Calculated properties

| Compound | Symmetry | Case | measured | Method | Remark | Magnetic moment [Bohr magnetons per atom] |
|---|---|---|---|---|---|---|
| VZrHf2Se8 | P-3m1, no. 164 | +2% biaxial strain in (0001), no Poisson relaxation | - | PBE+D3(BJ) | - | 0.09 |
| ZnMnSe2 | R3m | - | - | DFT (PBE) | - | 1.25 |
| VTiO4 | P-421m, no. 113 | under uniaxial strain of +3% in the [110] direction | - | DFT (PBEsol) | - | 0.17 |
| TiCrCN | Cm, no. 8 | under biaxial strain of -2.4% in the (001) plane | - | DFT (PBEsol) | - | 0.00 |
| VSe2 (vanadium(IV) selenide) | P-3m1, no. 164 | - | - | DFT (PBEsol) | not the ground state; doubtful | 0.00 |
| TiIn2MnO6 | P-6m2, no. 187 | under uniaxial strain of -3% in the [11-20] direction | - | revPBE | - | 0.38 |
| NiMnSi | Pnma, no. 62 | - | saturation moment per atom = 0.8733 μB (saturation magnetization) | DFT (PBE) | - | 0.92 |
| Cd3Mn2Te5 | R-3m | spins ferromagnetic | - | DFT (PBE) | - | 0.94 |
| Ruddlesden-Popper Fe2Sr3O6 | - | - | - | PBE+U | - | 0.00 |
| Ti2MnAs2O10 | P21/c, no. 14 | - | - | DFT (r2SCAN) | - | 0.33 |
| Al9Zn2IrEu2 | Cmcm, no. 63 | - | - | PBE+U | - | 0.00 |
| EuH2 (europium dihydride) | Pnma, no. 62 | under biaxial strain of -1.5% in the (001) plane | - | DFT (PBEsol) | - | 2.33 |
| VCrO2S2 | Cmmm, no. 65 | - | - | DFT (PBE) | - | 0.49 |
| SnVS2Se2 | - | 2D form | - | AM05 | - | 0.13 |
| NiCoNa2O4 | P-3m1, no. 164 | - | - | DFT (PBEsol) | - | 0.13 |
| NaFeO2 | C2/m | +2% biaxial strain in the (001) plane | unstrained NaFeO2 (R-3m): saturation moment per atom = 1.25 μB (in a saturating field, pulsed-field magnetization to 25 T) | DFT (PBEsol) | - | 0.00 |
| ZnMnS2 | Cm, no. 8 | - | - | hybrid DFT (HSE06) | - | 0.00 |
| Fe2OSe | Cmmm | +2% biaxial strain in the (001) plane, other dimensions held | - | optB86b-vdW+U | - | 0.00 |
| RuAuC2O6 | R-3, no. 148 | - | - | DFT (r2SCAN) | - | 0.10 |
| Mn2VTiB2 | Fmm2, no. 42 | sheared by +4.5% between the [010] and [100] axes | - | DFT (r2SCAN) | - | 0.48 |
| PdCoFe2 | P4/mmm, no. 123 | under biaxial strain of -1.5% in the (001) plane | - | DFT (PBE) | - | 1.88 |
| CoFe2 | Cmmm | - | - | DFT (LDA) | - | 2.17 |
| MnAs (manganese monoarsenide) | P63/mmc, no. 194 | - | saturation moment per atom = 1.7 μB (NiAs type) | DFT (LDA) | - | 1.12 |
| FeNiCo2 | I4/mmm, no. 139 | - | - | LDA (VWN) | - | 1.56 |